DFT results

Compound, Theory, Remark, Highest-frequency Γ mode without LO–TO splitting [cm⁻¹], experimental value
2H-indium arsenide, PBE, without LO-TO splitting, 201, "InAs (P63mc): highest zone-centre phonon = 217.2 cm⁻¹ (nanostructure, 78 K, Raman scattering)"